PET-OMat-S (machine-learned potential) gives w-InN (+1.5% uniaxial strain along [1-100]) an average volume per atom of 16 A^3/atom. Experiment gives unstrained InN (P63mc) a volume of 15.39 Å³/atom (diffraction).
PBE predicts that W2AlN (P63/mmc) has an electronic density of states near the Fermi level (within about 0.2 eV) of 0.511 states/eV per atom.